First-principles data

According to PET-OMat-S (machine-learned potential), Hf2 N1 Sc1 in P6_3/mmc has a formation energy per atom of -0.90 eV/atom.
According to PBEsol, Ag1 Mg6 Ni2 in P-3m1 (same cell size and shape as Mg6Ir2Ag) has a DOS within ~0.2 eV of EF of 0.457 states/eV per atom.
At the SevenNet-0 (machine-learned potential) level, Cs2 H4 In1 K1 in Cm (remark: without LO-TO splitting) shows a highest-frequency Γ mode without LO–TO splitting of 1345 1/cm.
According to BLYP, Ni5 Pd1 Si3 in Amm2 (remark: doubtful: it includes the strain energy of another functional's geometry) has a formation energy per atom of -0.29 eV/atom.
At the PBEsol level, Bi1 Co2 Ga1 Nb2 in I-42d shows a ΘD (elastic) of 376.6 K.
According to HSE06, CsBaP in F-43m has a calculated band gap of 1.52 eV.
According to PBEsol, C1 N1 Ti1 Zr1 in P4/mmm has a DOS within ~0.2 eV of EF of 0.297 states/eV per atom, a mean Fermi velocity ⟨vF⟩ of 6.652 10⁵ m/s, a polycrystalline shear modulus in the Voigt-Reuss-Hill approximation of 189.5 GPa, a polycrystalline Young's modulus (Hill) of 458.6 GPa, an elastic stiffness coefficient c11 of 527.2 GPa and an elastic stiffness coefficient c12 of 181.0 GPa. Measurements on C1 N1 Ti1 Zr1 (alloy, Fm-3m) find a Young's modulus of 430 GPa (sound velocity).
According to r²SCAN+D3(BJ), Mo1 S2 in R-3m has a calculated band gap of 0.00 eV.
According to PET-OMat-S (machine-learned potential), Co1 Cu3 Ni2 Pt2 in Pmmm has an incompressibility of 180 GPa.
According to LDA, B1 C1 Mo2 Ta1 in Pmc2_1 has a calculated band gap of 0.00 eV.
According to CAM-B3LYP, S1 Se3 Sr4 in P4/mmm has a calculated minimum direct band gap of 6.015 eV.
At the PBEsol+SOC level, Ag3 Dy3 Ge1 Si2 in P-62m shows a DOS within ~0.2 eV of EF of 2.578 states/eV per atom, a maximum atom-resolved spin moment of 4.592 μB and a largest single-atom μ_orb (magnitude) of 3.086 μB.